Crystal & Symmetry & Functional & Result & experiment \\
\hline
Cu2MnAl Heusler alloy & Fm-3m & revPBE & volume 13.4 Å³/atom & volume 13.17 Å³/atom (diffraction) \\
CdSb & Pbca, orthorhombic & HSE & calculated least direct gap 0.77 eV & - \\